DFT results

Sb2S3 (P2_1/c) by r2SCAN+rVV10 => shear modulus μ 14.1 GPa, elastic modulus 34.3 GPa, transverse contraction ratio 0.21, theoretical density 4.32 g/cm3, B 15.9 GPa, A^U 2.1 [expt.: Sb2S3 (Pnma): bulk modulus 27.2 GPa (300 K, synchrotron powder XRD); Sb2S3 (orthorhombic, Pnma): density 4.562 g/cm³ (298 K)]
Ni3Cu2 (R-3m) by r2SCAN meta-GGA => shear modulus μ 84.1 GPa, elastic modulus 221 GPa, transverse contraction ratio 0.31, theoretical density 9.28 g/cm3, B 194 GPa, A^U 1.3
Li5CrCl8 (Cmmm) by r2SCAN+U => paramagnetic Curie–Weiss temperature 0.53 K
Sc3AgC (I4/mcm) by r2SCAN meta-GGA => magnetization M 0.06 μB/atom